First-principles data

Q: What does DFT-PBE give for Pt2Ni2GeSi3 (Pm) (+3.6% uniaxial strain along [001], other dimensions held)?
A: The mean density of states in a window of roughly ±0.2 eV centred on E$_F$ is 0.307 states/eV per atom, the E$_{strained}$ − E$_{unstrained}$ is 12.70 meV/atom and the tension-positive uniaxial stress is 7.675 GPa.

Task: estimate the DFT-PBEsol result for Hf$_2$SrBaO$_6$ (P4/mmm) (cell parameters taken from BaSrTi$_2$O$_6$).
Answer: effective mass of electrons 0.41 m0

Q: What does DFT (r2SCAN) give for AlLuLa$_2$O$_6$ (C2/m) (-3.6% strain applied along the [010] axis)?
A: The V/N is 12.6 A^3/atom.

Q: What does DFT-PBE give for Ge$_2$SiC (Cm)?
A: The V/N is 17.1 A^3/atom.

Q: What does HSE06@PBE give for HfZr3S8 (P1) (-2.4% uniaxial strain along [100], other dimensions held)?
A: The calculated band gap is 1.53 eV.

Q: What does r2SCAN+D3(BJ) give for RuO4 (C2/c) (remark: doubtful)?
A: The nearest-neighbor distance averaged over all atoms is 1.688 angstrom.

Q: What does DFT (LDA) give for Cu$_2$O (Pn-3m)?
A: The V/N is 12.1 A^3/atom.
As measured, it has a volume of 12.96 Å³/atom (diffraction).

Q: What does DFT-PBE give for WMoCaSrO$_8$ (I-4) (biaxially strained by +1% in the (001) plane)?
A: The lattice strain Δd/d$_0$ of the (001) planes is -0.827 %.

Q: What does DFT-PBE give for cubic perovskite NbSrO$_3$ (-1% strain applied along the [110] axis)?
A: The density is 5.680 g/cm^3, the nearest-neighbor distance averaged over all atoms is 2.191 angstrom, the d$_{min}$(O–first shell) is 2.026 angstrom, the maximum first-shell bond length around oxygen is 2.034 angstrom and the average strain perpendicular to the loading direction is 0.335 %.

Task: estimate the DFT-PBE result for FeB-type TiSi (Pnma) (biaxially strained by +3% in the (001) plane).
Answer: mean density of states in a window of roughly ±0.2 eV centred on E$_F$ 0.311 states/eV per atom

Task: estimate the DFT (r2SCAN) result for L12 AuFe$_3$.
Answer: mean density of states in a window of roughly ±0.2 eV centred on E$_F$ 0.963 states/eV per atom, average Fermi velocity 3.096 10⁵ m/s, spin polarisation of the electronic states near the Fermi level -69.37 %, G$_{Hill}$ 4.70 GPa, modulus of elasticity (Hill average) 13.96 GPa and C$_{11}$ 172.3 GPa

Task: estimate the GFN1-xTB (tight binding) result for V$_3$Ti$_2$HfN$_6$ (C2/m) (+2% strain applied along the [001] axis) (remark: doubtful: it relaxed to a cell whose proportions differ from the given one's by over 8%).
Answer: E$_{strained}$ − E$_{unstrained}$ 2.800 meV/atom and tension-positive uniaxial stress 4.815 GPa

Task: estimate the PET-OMat-S (machine-learned potential) result for alpha-GaN.
Answer: G$_{Hill}$ 117.4 GPa, modulus of elasticity (Hill average) 286.8 GPa, C$_{11}$ 341.5 GPa, C$_{12}$ 105.3 GPa, C$_{13}$ 70.03 GPa and C$_{33}$ 368.8 GPa
When it is measured, the shear modulus is 121 GPa (hexagonal, Voigt average of measured single-crystal stiffnesses), the Young's modulus is 295 GPa (nanoindentation), the C11 is 390 GPa (wurtzite, single crystal, bulk), the C12 is 145 GPa (298 K), the C13 is 106 GPa (wurtzite, single crystal, bulk) and the C33 is 379 GPa (wurtzite).

Q: What does DFT-PBE give for NbZrHf$_2$O$_8$ (Pmm2)?
A: The V/N is 11.2 A^3/atom.

Task: estimate the HSE06@PBE result for a sheet of Zn$_2$PBr (uniaxial Δa/a$_0$ = +1.5% at fixed transverse dimensions, with a the shortest lattice vector) (remark: doubtful).
Answer: VBM depth below vacuum 4.86 eV

Q: What does MACE-MPA-0 (machine-learned potential) give for ScYO$_3$ (Pnma) (biaxially strained by +3% in the (001) plane)?
A: The E$_{strained}$ − E$_{unstrained}$ is 19.20 meV/atom and the direction-averaged in-plane stress σ$_{ip}$ (positive for tension) is 7.822 GPa.

Task: estimate the rev-vdW-DF2 result for orthorhombic PdS$_2$ (remark: doubtful).
Answer: mean density of states in a window of roughly ±0.4 eV centred on E$_F$ 0.164 states/eV per atom

Task: estimate the DFT (r2SCAN) result for LaSO (Cmce).
Answer: calculated band gap 1.86 eV
When it is measured, the optical gap is 2.56 eV (the onset of absorption within the sulphur pairs, at an unstated temperature, by diffuse reflectance, on a powder).

Q: What does PBE+U give for GeHfO$_4$ (F-43m) (remark: doubtful)?
A: The orientationally averaged effective hole mass (harmonic average) is 2.909 m0.

Task: estimate the Stillinger-Weber (force field) result for Zn$_6$Cd$_2$S$_5$Se$_3$ (P3m1).
Answer: C$_{44}$ 29.90 GPa

Task: estimate the PW91 result for CuNiSe$_2$S$_2$ (P2/m).
Answer: mean density of states in a window of roughly ±0.2 eV centred on E$_F$ 0.548 states/eV per atom

Q: What does AM05 give for AlAg (R-3m)?
A: The V/N is 16.3 A^3/atom.

Task: estimate the DFT-PBE result for Al$_2$CoIr (P4/mmm) (+1.6% strain applied along the [100] axis).
Answer: mean density of states in a window of roughly ±0.2 eV centred on E$_F$ 0.274 states/eV per atom, average Fermi velocity 4.533 10⁵ m/s, spin polarisation of the electronic states near the Fermi level 23.48 % and maximum site-projected spin moment 0.321 Bohr magnetons

Q: What does DFT-PBEsol give for TaCo$_2$Ti (P4/mmm)?
A: The net magnetic moment μ is 0.00 Bohr magnetons per atom.

Q: What does DFT (LDA) give for In$_4$ISe$_2$S (Cm)?
A: The mean density of states in a window of roughly ±0.2 eV centred on E$_F$ is 0.440 states/eV per atom.

Task: estimate the GW (G0W0@PBE) result for RbF (Fm-3m) (+2% [110] uniaxial strain, lateral dimensions fixed).
Answer: calculated band gap 9.22 eV
When unstrained RbF (Fm-3m) is measured, the band gap is 10.4 eV.

Task: estimate the PBE+D3(BJ) result for Bi$_2$SeTe$_2$ (R-3m).
Answer: V/N 31.7 A^3/atom

Task: estimate the DFT-PBEsol result for PbAu$_2$PSb (Amm2) (cell parameters taken from Au$_2$GePSb).
Answer: nearest-neighbor distance averaged over all atoms 2.413 angstrom and first-shell ⟨d⟩ at the Pb site 2.911 angstrom

Q: What does DFT (r2SCAN) give for Ag$_4$CaPSb (R3m) (remark: doubtful: it includes the strain energy of another functional's geometry)?
A: The E$_{form}$ is -0.28 eV/atom.

Q: What does hybrid DFT (HSE06) give for TiO$_2$ (Fd-3m)?
A: The calculated band gap is 5.06 eV.
Measurements on TiO2 (phase not stated) find a band gap of 3.2 eV (pure).

Task: estimate the DFT-PBEsol result for zincblende InP (F-43m).
Answer: G$_{Hill}$ 32.36 GPa, modulus of elasticity (Hill average) 83.57 GPa, C$_{11}$ 94.56 GPa, C$_{12}$ 52.82 GPa and C$_{44}$ 43.42 GPa
Measurements on it find a shear modulus of 36.5 GPa (zincblende, isotropic polycrystal average), a Young's modulus of 86 GPa, a C11 of 102.2 GPa (single crystal, 298 K), a C12 of 56.1 GPa (298 K) and a C44 of 46 GPa.

Q: What does EAM (force field) give for NiCo$_5$ (P2/m) ((001) plane strained biaxially by +1.5%, remaining dimensions unchanged)?
A: The E$_{strained}$ − E$_{unstrained}$ is 7.820 meV/atom and the direction-averaged in-plane stress σ$_{ip}$ (positive for tension) is 7.176 GPa.